First-principles data

1. Bi2GeTe4 (space group R-3m): rev-vdW-DF2 magnetic moment per atom 0.00 μ_B/atom
2. NRuV₂ (space group P6₃/mmc), (101̄0) slab: DFT (r2SCAN) surface energy σ 2.28 J/m²
3. CrIn₂S₄ (space group Imma): DFT (r2SCAN) heat of formation -0.80 eV/atom
4. MnNaO₄V (space group Pnma): r²SCAN+U heat of formation -2.33 eV/atom
5. mullite-type Al₄Bi₂O₉: DFT (r2SCAN) atomic volume 11.9 Å³/atom [experimental value: volume 11.90 Å³/atom (diffraction)]
6. Ag₂CdS₄Si (space group Pc), (010) slab: r²SCAN+rVV10 surface energy σ 0.40 J/m²
7. Co₂ZnZr₂ (space group P4/mbm): DFT (r2SCAN) atomic volume 16.2 Å³/atom
8. Br₆Cs₂RbY (space group Fm3̄m): r²SCAN+rVV10 atomic volume 41.8 Å³/atom
9. B₆Fe₁₂La (space group R3̄m): DFT (r2SCAN) atomic volume 10.7 Å³/atom
10. FeKO₈Ti₃ (space group Cm): G0W0 from HSE06 G0W0/HSE06 lowest spin-allowed direct bandgap 4.46 eV, splitting between majority- and minority-spin conduction band edges in HSE06-based G0W0 0.00 eV, HSE06+G0W0 band gap 4.46 eV, energy separation between spin-up and spin-down valence band maxima from one-shot GW on HSE06 0.00 eV
11. A15 SnTa₃, (310) slab: DFT (r2SCAN) work function Φ 4.12 eV
12. LaCu (space group Cmcm), no spin: DFT (r2SCAN) theoretical bandgap 0.00 eV
13. Al: DFT (r2SCAN) heat of formation 0.00 eV/atom
14. P₄Se₅ (space group Pna2₁): DFT (r2SCAN) r2SCAN-calculated ε_inf 6.40
15. GeRhTa (space group Pnma), (112) slab: DFT (r2SCAN) surface energy σ 1.97 J/m²
16. CHf₂Pb MAX phase: DFT (r2SCAN) heat of formation -0.72 eV/atom
17. MgTi2O4 (space group R3m), double counting: following, bands: pbesol, kelvin: 600: PBEsol+DMFT at 600 K, paramagnetic PM-state E_gap (DMFT) 0.0 eV, mass renormalisation factor within DMFT 1.91, γ per formula unit (DMFT) 21.8 mJ/(mol K²), DMFT persistent local moment 0.48 Bohr magnetons, instantaneous local moment (DFT+DMFT) 1.355 Bohr magnetons
18. Sr4Nb4O11 (space group P4/mmm), (113) surface: DFT (r2SCAN) surface energy σ 1.21 J/m²
19. AlCoFe₂ (space group Immm): DFT (r2SCAN) modulus of rigidity 94 GPa, Young's modulus 235 GPa
20. TlSe-type In₀.₅Ga₀.₅Se: hybrid DFT (HSE06) theoretical bandgap 0.12 eV
21. CoMn₂Sn (space group Imm2): DFT (r2SCAN) bulk modulus 101 GPa
22. O₇Sc₂Ti₂ (space group C2/m): DFT (r2SCAN) magnetic moment per atom 0.00 μ_B/atom
23. CoLaSn₂ (space group Cmcm), non-spin-polarized: DFT (r2SCAN) heat of formation -0.49 eV/atom
24. Ge₂MoO₆ (space group C2/c): spin-polarised G0W0 from HSE06 (with r²SCAN+U's spin-orbit coupling added) splitting between majority- and minority-spin CBMs (HSE06-based G0W0, SOC included) 0.75 eV, Eg (HSE06+G0W0+SOC) 2.63 eV, energy of the lowest unoccupied d state above the CBM (G0W0 on HSE06, with SOC) 0.00 eV